Calculated properties

| formula | space group | case | lab value | functional | volume [Å³ per atom] |
|---|---|---|---|---|---|
| Ga₂NiMgCa | P4/mmm, #123 | at 1.5 gigapascals | - | OFR2 | 19.0 |
| Pd₁₅Nb₂HfSi₃ | Cmmm, #65 | ε_[010] = +1.6%, uniaxial | - | r²SCAN | 15.5 |
| C₄H₉N | P2₁/c, #14 | - | volume = 8.26 Å³/atom (205 K, diffraction) | rVV10 | 7.5 |
| ordered Hf₀.₄Zr₀.₆N | I4/mmm, #139 | - | - | GGA-PBEsol | 11.6 |
| ScSiO | R-3m, #166 | - | - | SevenNet-0 (machine-learned potential) | 14.8 |
| CoAgSb6 | R-3 | - | - | BEEF-vdW | 25.8 |
| AgPS | Pnma, #62 | - | - | r²SCAN | 20.7 |
| GaNi₇As₂ | I4/mmm, #139 | (001) plane strained biaxially by -1% | - | GGA-PBEsol | 12.1 |
| orthorhombic MoSrO₃ | - | (001) plane strained biaxially by +0.8% | - | GGA-PBEsol | 12.4 |
| CO₂-III | Cmce, #64 | at 1 gigapascals | CO2 (Pa-3) at ambient pressure: volume = 14.82 Å³/atom (150 K, diffraction) | r²SCAN+D4 | 12.7 |
| TiPtSe2Te2 | P3m1 | -1.5% uniaxial strain along [1-100] | - | r²SCAN+D3(BJ) | 24.5 |
| CsCl-type LaAs | - | - | LaAs (Fm-3m): volume = 29.09 Å³/atom (diffraction) | r²SCAN | 26.2 |
| LiHfIrSi | F-43m | - | - | r²SCAN | 14.5 |
| chalcopyrite AlAgS₂ | I-42d, #122 | (100) plane strained biaxially by +1% | unstrained AlAgS2 (I-42d): volume = 20.80 Å³/atom (diffraction) | HSE | 21.5 |
| Ta₆SiC₂ | P-6, #174 | - | - | MS-B86bl | 14.1 |
| ZnAg₂Hf₂F₁₄ | C2/m, #12 | at 2.5 gigapascals | - | MACE-MPA-0 (machine-learned potential) | 14.5 |
| Sn₄Ti₆Zr | R-3m, #166 | (0001) plane strained biaxially by -1% | - | GGA-PBEsol | 18.4 |
| GaYCO | R-3m, #166 | - | - | SevenNet-0 (machine-learned potential) | 13.9 |
| Rh₂USi₂ | Fmmm, #69 | (110) plane strained biaxially by +1.5% | unstrained Rh2USi2 (I4/mmm): volume = 16.10 Å³/atom (diffraction) | GGA-PBEsol | 16.1 |
| ReMoTe₄ | P-6m2, #187 | - | - | r²SCAN+rVV10 | 26.1 |
| C13H10N4Se5 | C2 | - | - | rVV10 | 12.6 |
| Al₄NiRh₂ | R-3m, #166 | (0001) plane strained biaxially by -3% | - | r²SCAN | 13.7 |
| CrNi3Se2S2 | Cmm2 | - | - | GGA-PBEsol | 17.7 |
| GaTi₃N₂ | P6₃/mmc, #194 | at 7.5 gigapascals | - | r²SCAN | 11.3 |
| VTaNb₂Ge₂ | Immm, #71 | - | - | r²SCAN | 16.2 |
| Ni₅Co₃ | P4/mmm, #123 | - | - | PET-OMat-S (machine-learned potential) | 10.8 |
| Pd₄RuFe₃Sc₈ | I4/mmm, #139 | at 6 gigapascals | - | r²SCAN | 15.8 |
| CaGe2O5 | P-1 | - | volume = 11.35 Å³/atom (diffraction) | GGA-PBEsol | 11.4 |
| Ru₂La₃Ge₃ | C2/m, #12 | - | - | PET-OMat-S (machine-learned potential) | 23.7 |
| face-centered cubic Au | - | - | volume = 16.96 Å³/atom (diffraction) | PET-OMAD-S (machine-learned potential) | 16.9 |
| C₁₄H₁₈Au₂Cl₄N₂ | C2/m, #12 | - | volume = 11.88 Å³/atom (298 K, diffraction) | rVV10 | 11.1 |
| ordered GaAs₀.₅Sb₀.₅ | P3m1, #156 | - | - | r²SCAN | 25.8 |